We ran GW (G₀W₀@r2SCAN) on Sr2CaMoO6 (space group P21/c) and found that its computed smallest direct gap is 4.29 eV, its Z$_{VBM}$ is 0.73, its quasiparticle residue at the bottom of the conduction band is 0.78, its computed band-gap energy (incl. SOC) is 4.27 eV and its computed smallest same-k valence-to-conduction gap with SOC is 4.29 eV. In the lab, it shows a band gap of 2.7 eV (powder, diffuse reflectance).